| Formula | Space group | System | observed | Functional | Remark | Result |
|---|---|---|---|---|---|---|
| Sn3TeSe5 | R3 | -1.5% biaxial strain in the (0001) plane | - | r2SCAN+rVV10 | without LO-TO splitting | highest zone-center phonon 248 cm-1 |
| chalcopyrite MgSiAs2 | I-42d | -2% biaxial strain in the (110) plane | unstrained MgSiAs2 (I-42d): band gap = 1.83 eV | mTASK | - | computed smallest direct gap 2.242 eV |
| Ti2GaN | R3m | - | Ti2GaN (hexagonal, P63/mmc): density = 5.73 g/cm³ (calculated from lattice parameters) | r²SCAN | - | lattice constant a 2.984 Å; lattice constant c 20.08 Å; density 5.772 g/cm³; mean distance to the nearest neighbour 2.249 Å |
| BaSrBi2S5 | Cm | - | - | PET-OMAD-S (machine-learned potential) | - | elastic Debye temperature 206.2 K |